First-principles data

Rb2AcYTe2S2 [P2/m, #10] by r2SCAN -> E_f -1.90 eV per atom
Ti3B2 [P4/mbm, #127] by HSE06 -> E_f -0.62 eV per atom
TaW3 [Immm] by HSE06 -> average DOS within approximately ±0.2 eV of the Fermi level 0.285 states/eV per atom, average electron speed at the Fermi level 8.730 10⁵ m/s
Cs2AuAs [Cmcm, #63], ε_biax = -1.5% in the (001) plane by r2SCAN -> longest Au–neighbour distance in the first coordination sphere 2.499 Å, strain perpendicular to the (001) plane 1.666 %
ordered Mg0.8Zn0.2O [I4/mmm, #139], ε_biax = +2.4% in the (001) plane by HSE06+BSE -> refractive index at 589 nm including excitonic effects 1.911
Ca3Al2As4 [C2/c, #15] by HSE06 -> computed band-gap energy 1.72 eV
LiBeBi [P63mc, #186] by PBEsol -> Debye temperature ΘD from the average sound velocity 300.8 K
ordered Sr0.75Ca1.25As [C2, #5] by MACE-MPA-0+D3(BJ) (machine-learned potential) (remark: without LO-TO splitting) -> highest optical phonon frequency at Γ 205 cm-1
NiCo2Sn2 [P-6m2, #187] by HSE12 (remark: not the ground state) -> average DOS within approximately ±0.2 eV of the Fermi level 0.240 states/eV per atom, spin polarization P close to the Fermi level -29.55 %, maximum local spin moment 1.978 μ_B
Sc2TeS [R-3m] by SevenNet-l3i5 (machine-learned potential) -> atomic volume 21.7 Å³/atom
cubic BaSi2, ε_biax = -2.4% in the (001) plane by PBEsol -> atomic volume 24.0 Å³/atom [lab value: unstrained BaSi2 (P-3m1): volume 25.20 Å³/atom (diffraction)]
Ga2Te2S3 [C2/m, #12] by SevenNet-0+D3(BJ) (machine-learned potential) -> max. Γ phonon freq. (computed cell) 323.4 cm-1